Q: What does the RPA on formation and cohesion (on r2SCAN's orbitals) give for La2SnBi in Cmcm (remark: from white Sn)?
A: The formation energy by the RPA is -1.02 eV per atom.

Q: What does the RPA on formation and cohesion (on r2SCAN's orbitals) give for AlLa3O in Pm-3m?
A: The formation energy by the RPA is -1.39 eV per atom.

Experimentally, N4Si3 (P63/m) has a formation enthalpy of -828 kJ/mol (powder, 298.15 K, fluorine combustion calorimetry). Experimentally, N4Si3 (α, P31c) has a cohesive energy of 3993.2 kJ/mol.
Task: estimate the the RPA on formation and cohesion (on r2SCAN's orbitals) result for beta-N4Si3.
Answer: formation energy by the RPA -1.20 eV per atom and cohesive energy by the RPA 5.84 eV per atom

Q: What does the RPA on formation and cohesion (on r2SCAN's orbitals) give for HfTe in I41md?
A: The formation energy by the RPA is -0.73 eV per atom and the cohesive energy by the RPA is 5.02 eV per atom.

As measured, Mn3Si (Fm-3m) has a formation enthalpy of -110.5 kJ/mol (cubic, 298 K).
Q: What does the RPA on formation and cohesion (on r2SCAN's orbitals) give for Mn3Si in Fm-3m (remark: from α-Mn)?
A: The formation energy by the RPA is -0.29 eV per atom.

Task: estimate the the RPA on formation and cohesion (on r2SCAN's orbitals) result for Mg3MoN4 in Pmn2_1.
Answer: formation energy by the RPA -0.86 eV per atom and cohesive energy by the RPA 4.55 eV per atom

Q: What does the RPA on formation and cohesion (on r2SCAN's orbitals) give for MgSi2B12 in Cmc21?
A: The formation energy by the RPA is -0.11 eV per atom and the cohesive energy by the RPA is 5.27 eV per atom.

Q: What does the RPA on formation and cohesion (on r2SCAN's orbitals) give for Mg2PtY in Cmcm?
A: The formation energy by the RPA is -0.69 eV per atom and the cohesive energy by the RPA is 3.84 eV per atom.

Task: estimate the the RPA on formation and cohesion (on r2SCAN's orbitals) result for Al2Be3C3 in P3m1.
Answer: formation energy by the RPA -0.28 eV per atom and cohesive energy by the RPA 4.94 eV per atom

Task: estimate the the RPA on formation and cohesion (on r2SCAN's orbitals) result for FeLiO7P2 in P2_1 (remark: from ferromagnetic bcc Fe and O2 molecules).
Answer: formation energy by the RPA -2.28 eV per atom

Experiment gives NOP (alloy, I-42d) a formation enthalpy of -371.7 kJ/mol (298 K, high-temperature solution calorimetry in sodium molybdate melt).
Task: estimate the the RPA on formation and cohesion (on r2SCAN's orbitals) result for cristobalite-type NOP in I2_12_12_1.
Answer: formation energy by the RPA -1.15 eV per atom and cohesive energy by the RPA 4.68 eV per atom

Task: estimate the the RPA on formation and cohesion (on r2SCAN's orbitals) result for NRe in Pm-3m.
Answer: formation energy by the RPA 0.09 eV per atom and cohesive energy by the RPA 6.23 eV per atom